DFT results

## amorphous In-Ga-Zn oxide (In:Ga:Zn = 3:2:1), Ga atom (bonded to 4 O; 3.75 Å from the defect) at an O vacancy (charge +2; the missing O was bonded to 2 In, 1 Ga and 1 Zn; nearest metals Zn at 2.5 Å, In at 2.8 Å, Ga at 2.8 Å, In at 3.3 Å and In at 3.5 Å)
LAK on r²SCAN geometries results
remark: such values missed their lab check; a learned potential made the glass; includes a lasting rearrangement of the glass
C_Q (e²qQ/h) of ⁷¹Ga: -15.3 MHz

## the first intermediate in the aqueous cleavage of the Ge-Ge bond of Ge(SiH3)2(OH)-GeH3 (a cluster model of SiGe) by OH⁻, 3 further explicit waters, etchant at 1 mol/L, associative path; at this point: adduct
B3LYP-D4/C-PCM results
length of the Ge–Ge bond to the leaving group: 2.440 Å

## bare W(110) slab, reaction AlMe3 → AlMe2* + Me* (AlMe3 = trimethylaluminium) at a full inhibitor layer of aniline (bound by aniline → C6H6N* + ½ H2; 2.0 per nm²), supercell area of 1.48 nm²
optB88-vdW//r²SCAN+rVV10 results
remark: not checked against measurements
reaction energy before product desorption, relative to the separated reactants: -1.35 eV

## polar Pca2₁ phase of HfO2 with 25 cat.% Zr, zero pressure, single Hf24Zr8O64 SQS realization, uniform (no nucleation or domain walls) switching through the tetragonal phase
HSE06 on r²SCAN+rVV10 geometries results
remark: not checked against measurements
switching barrier Eb: 69.8 meV per formula unit

## isolated neutral Tc–Hf atom pair, different orbitals for different spins, lowest state found
scalar-relativistic MP2 results
remark: less sure, as one determinant describes the pair poorly; unlike r2SCAN's
N↑ − N↓ at 2 Å separation: 3

## aqueous half-reaction [MoO2F2(H2O)2] + e⁻ ⇌ [MoOF2(OH)2]⁻ + H2O
ωB97M-V/SMD//B3LYP-D4 with 12 explicit outer waters results
remark: the method's mean absolute error on like measurements is 0.19 V
E⁰ vs. standard hydrogen electrode: 0.11 V

## B at the Cu/TiN coincidence phase boundary with (111) planes facing each other and N-terminated TiN, solute coverage 1 atom per 0.66 nm², 4:3 coincidence cell, 30° rotation, TiN strained -2.4% and -2.4%
r2SCAN results
remark: not checked against measurements; an idealized interface, with no sites tried inside the TiN
minimum segregation energy over all sites, relative to an interstitial site in bulk Cu (negative if bound): -1.48 eV

## bcc Mo(110)/fcc Ir(111) interface, energetically best of 3 small realizations, bottom/top, coincidence cell of 14:15 surface cells, strained by ≤ 1.1%, close-packed directions 11° apart, ≈25% of atoms swapped at random between the two planes in contact
r2SCAN results
remark: the mixing is imposed, and needn't be stable
shortest Mo–Ir distance across the interface between the lower Mo and upper Ir slabs: 2.43 Å

## H-covered, 2×2-reconstructed InP(001) surface, neutral S atom on P's site, one H per dimer, 1.39 nm² cell
RPBE//r²SCAN+rVV10 results
remark: r2SCAN+rVV10 missed its lab check; includes a rearrangement of the surface
segregation energy from the ninth atomic layer to the top atomic layer (a covered site) (negative if favourable): 0.08 eV
segregation energy from the ninth atomic layer to the top atomic layer (a threefold site next to one anion) (negative if favourable): -0.08 eV

## amorphous multicomponent oxide with In, Ga and Zn cations in a mole ratio of 1:1:2, O atom (neighbours Zn at 1.85 Å (which has 3 O), Ga at 1.88 Å (4 O), In at 2.27 Å (6 O); 3.18 Å from the defect) at an O vacancy (charge +1; the missing O was bonded to 1 In, 1 Ga and 2 Zn; nearest metals In at 1.6 Å, Zn at 2.3 Å, Zn at 2.5 Å, Ga at 2.7 Å and Zn at 3.5 Å)
LAK on r²SCAN geometries results
remark: not checked against measurements; a learned potential made the glass; this form is never the stable one in HSE06
contact hyperfine parameter for O-17: -19.9 MHz
¹⁷O hyperfine principal value (smallest in magnitude): -6.7 MHz
intermediate-magnitude principal component of the oxygen-17 hyperfine interaction: -7.1 MHz
¹⁷O HFC tensor principal value of greatest magnitude: -46.0 MHz

## ruthenium monoaluminide in Pm-3m, interstitial Cl (Cl_i) diffusion
r²SCAN+rVV10 on rescaled r²SCAN geometries results
remark: not checked against measurements; the small cell strains the saddle, raising its energy
migration energy for three-dimensional diffusion excluding zero-point energy: 1.46 eV
activation energy for three-dimensional migration including r2SCAN zero-point energy: 1.45 eV

## Mo in Im-3m, free-standing 0.79 nm diameter [110] nanowire, 14 atoms per repeat
PBEsol on rescaled r²SCAN geometries results
remark: not checked against measurements
energy ΔE above the bulk crystalline phase (T = 0 K): 1.691 eV atom⁻¹
surface excess energy based on nominal area at 0 K: 3.47 J/m²

## monoclinic hafnium(IV) oxide, defect pair of a substitutional La impurity at the Hf site and the H interstitial, total magnetic moment 0 μB for q = 0 and 1 μB for q = -1
r²SCAN + one-dimensional multiphonon theory with HSE06 coupling results
remark: one charge is never the lowest (negative U); one charge would lose its carrier to a band; from an extrapolated curve; such values missed their lab check badly, and real capture can be far faster
direct NMP electron capture cross section, 300 K, charge state 0: 5.6e-18 cm²

## ZnO in the wurtzite structure, stress-free, uniform polarization reversal through the layered hexagonal structure
r2SCAN results
remark: the same calculation in r2SCAN+rVV10 missed its lab check; real films switch at far lower fields
homogeneous-switching coercive field from the path's steepest slope, forward: 19.4 MV/cm
homogeneous-switching coercive field from the path's steepest slope, backward: 19.4 MV/cm

## gas-phase dissociative electron attachment e⁻ + GeMe(OMe) → Ge(OMe)⁻ + CH3
PBE0-D3(BJ)//ωB97X-D3(BJ) results
remark: not checked against measurements
minimum energy thermochemically required for the reaction at 0 K: 1.98 eV

## SiH2CH2CHCH2 adsorbed at the (011) face of PtSi with Si termination (axis convention b < a < c)
optB88-vdW//rev-vdW-DF2 results
remark: the same calculation in rev-vdW-DF2 missed its lab check
energy of formation from CH4(g), SiH4(g) and H2(g): 1.05 eV

## B20 CoSi in P213
RPBE results
a: 4.4589 Å
observed: a = 4.442 Å (cubic B20, 300 K, powder x-ray diffraction)

## CH2C(CH)O* + O* → CH2C(C)O* + OH* step on the (111) surface of Rh
r²SCAN+rVV10//rev-vdW-DF2 results
remark: not checked against measurements; the slab's lower magnetic state isn't used
surface reaction energy ΔE, each adsorbate in its own cell: 0.12 eV

## clean Si(001)-2×1 with its top two layers of Ge, reaction GeH4(g) → GeH3* + H* (dissociative adsorption) at the two atoms of one dimer (bare Ge and bare Ge), surface supercell of 2.36 nm²
RPBE//r²SCAN+rVV10 results
remark: r2SCAN+rVV10 missed its lab check on barriers
energy barrier measured from the adsorbed state: 0.78 eV
relative energy of the transition state (zero = separated reactants): 0.85 eV
reverse activation energy: 1.76 eV
overall barrier height, largest energy difference between any state and a later, higher one: 0.85 eV

## an O vacancy near the interface of orthorhombic Hf0.5Zr0.5O2(100) on amorphous SiO2, 5.0 Å into the amorphous SiO2 from interface 1, total charge +1, reaction: Si-H-Si → Si-Si + H on a nearby anion
r2SCAN results
remark: one path at one site in one model; the end differs between HSE06 and r2SCAN; only H's modes are counted; not checked against measurements
zero-point energy of the transition state minus that of the reactant state, with hydrogen: -0.071 eV
zero-point energy of the transition state minus that of the reactant state, with deuterium: -0.050 eV
ΔZPE of the reverse barrier with hydrogen: -0.146 eV
zero-point vibrational energy correction to the reverse activation barrier, deuterium isotope: -0.103 eV
ZPE correction to the reaction energy (H): 0.076 eV
reaction ZPE change, products minus reactants, with D: 0.054 eV

## wurtzite-type GaN with zinc substituted on 33.3% and niobium on 16.7% of the cation sites, fully relaxed, single Ga24Zn16Nb8N48 SQS
HSE06 results
remark: the same calculation in r2SCAN+rVV10 missed its lab check
ordinary component of the high-frequency dielectric tensor, E ⊥ c: 5.90
ε∞ parallel to c: 6.15

## O vacancy with added H near the interface of SiO2 on the polar faces of 4H-SiC, 0.9 Å inside the amorphous SiO2 layer from interface 1, which it forms with the Si face ((0001)) of 4H-SiC
r2SCAN results
remark: one site in one model; the passivant doesn't stay bonded at the defect; not checked against measurements
binding energy (positive if bound) relative to interstitial H 4.1 Å into the amorphous SiO2 (Fermi level at mid-gap of 4H-SiC): 1.25 eV
binding energy (positive if bound) relative to interstitial H 4.1 Å into the amorphous SiO2 (Fermi level at the CBM of 4H-SiC): 1.55 eV

## atomic nitrogen adsorbed as a layer on Al/Co-terminated CoAl(110), A = 0.91 nm²
rev-vdW-DF2 results
remark: the surface itself rearranges; lies above a mixture of thinner and denser layers in rev-vdW-DF2
Φ(θ = 8.8 nm⁻²): 4.81 eV
adsorbate Bader charge, averaged over the adlayer, at 8.8 adsorbates/nm²: -1.77 e

## reaction AlH(N(CH3)2)2* → AlH(N(CH3)2)* + N(CH3)2* on Al/Sc-terminated Al3Sc(111)
optB88-vdW//rev-vdW-DF2 results
remark: the same calculation in rev-vdW-DF2 missed its lab check
Ea from the adsorbed reactant: 0.78 eV
apparent activation energy relative to the gas-phase reactant: -1.39 eV